GGA-PBEsol predicts that AuCo2BiO4 (C2/m, no. 12) has an average volume per atom of 12.0 Å³ per atom.
GGA-PBEsol predicts that NbAgSi2 (P4/nmm) has an E_f of -0.33 eV per atom.
GGA-PBEsol predicts that YLuO3 (P2_1/m, no. 11) has a ρ of 8.153 g cm⁻³, a ⟨d_NN⟩ of 2.197 Å, a unit-cell edge length a of 5.704 Å, a lattice constant b of 3.579 Å, a cell parameter along the c axis of 6.222 Å and an angle between the a and c axes of the conventional cell of 90.17 degrees.
In experiments on AlSb (F-43m), the smallest direct gap is 2.22 eV (300 K, optical). B3LYP predicts that cubic AlSb has a computed E_g (direct) of 2.933 eV.
LDA gives K3OCl (Pm-3m, no. 221) a birefringence (n_e − n_o) of 0.000.
rigid-ion Morse (force field) predicts that Mg4Zn3O7 (R-3m, no. 166) has a VRH shear modulus G of 105.7 GPa, a Hill Young's modulus E_H of 264.6 GPa, a C11 of 321.4 GPa, a C12 of 108.1 GPa, a C13 of 102.0 GPa and a C33 of 327.8 GPa.
GGA-PBEsol gives Li2TaNbO6 (R-3, no. 148) (-1.5% [11-20] uniaxial strain) an E(ε) − E(0) of 1.832 meV atom⁻¹ and a tension-positive uniaxial stress of -3.321 GPa.
LDA predicts that CdZnSeTe (R3m, no. 160) (-2.4% equibiaxial strain in (10-10)) has a computed electronic band gap of 0.00 eV.
GGA-PBEsol predicts that InGaBAs3 (P3m1, no. 156) has an E_f of 0.08 eV per atom.
revTPSS gives BaAl2HfO6 (P4/mmm, no. 123) (at p = 2.5 GPa) an average volume per atom of 10.3 Å³ per atom.
GGA-PBEsol gives ZrNbCN (P4/mmm) (+2.4% biaxial strain in the (001) plane) (remark: without LO-TO splitting) a highest-frequency Γ mode without LO–TO splitting of 630 cm-1.
LDA predicts that ordered Hf1.5Zr0.5N (Imma, no. 74) has a density of electronic states g(E) within roughly 0.4 eV on either side of the Fermi level of 0.455 states/eV per atom.
GGA-PBE gives CuSbF4 (Cmmm, no. 65) (remark: doubtful) a density of electronic states g(E) within roughly 0.2 eV on either side of the Fermi level of 0.341 states/eV per atom.
Measurements on Si0.75Ge0.25 (diamond-type random alloy, Fd-3m) find a highest zone-centre phonon of 502 cm⁻¹ (film, 300 K, Raman scattering). Tersoff (force field) predicts that GeSi3 (P-4m2) (+3.6% biaxial strain in the (100) plane, other dimensions held) (remark: without LO-TO splitting) has a highest-frequency Γ mode without LO–TO splitting of 478 cm-1.
Experimentally, unstrained TiSi2 (Fddd) has a volume of 14.14 Å³/atom (diffraction). PET-OMat-S (machine-learned potential) predicts that C54 TiSi2 (+2% [010] uniaxial strain) has an average volume per atom of 14.4 Å³ per atom.
vdW-DF-C09 gives FeB4 (Pnnm) a density of electronic states g(E) within roughly 0.2 eV on either side of the Fermi level of 0.315 states/eV per atom.
GGA-PBE gives Sn2GeSe3 (P-3m1) (+4.5% shear strain between [11-20] and [0001]) an E(ε) − E(0) of 7.775 meV atom⁻¹ and a shear stress τ of 2.121 GPa.
rev-vdW-DF2 predicts that Mg3Al4 (C2/m, no. 12) (+2% equibiaxial strain in (001)) has a density of states at the Fermi level of 0.399 states/eV per atom.
GGA-PBE predicts that ScCr2Si3 (I4/mmm) has a unit-cell edge length a of 3.686 Å and a cell parameter along the c axis of 26.68 Å.
HSE gives YSc2N3 (Cmcm, no. 63) (-1.5% [010] uniaxial strain) a computed electronic band gap of 1.54 eV.
PET-OMat-S (machine-learned potential) predicts that BaCd2P2 (P-3m1, no. 164) (+1.6% equibiaxial strain in (0001)) has an average volume per atom of 26.8 Å³ per atom.
Measurements on AgCl (Fm-3m) find a highest zone-centre phonon of 105 cm⁻¹ (290 K, far-infrared reflection). LDA predicts that rock-salt AgCl (Fm-3m) (remark: without LO-TO splitting) has a highest-frequency Γ mode without LO–TO splitting of 130 cm-1.
optB88-vdW predicts that ScGaGeSiO7 (P1, no. 1) (-2% equibiaxial strain in (001)) has a reciprocal of the direction-averaged inverse hole effective mass of 1.746 m₀.
GGA-PBE gives TiMoAl (P3m1, no. 156) (same cell size and shape as TiCoAl) a density of electronic states g(E) within roughly 0.2 eV on either side of the Fermi level of 1.120 states/eV per atom and an avg. Fermi velocity v_F of 2.314 10⁵ m/s.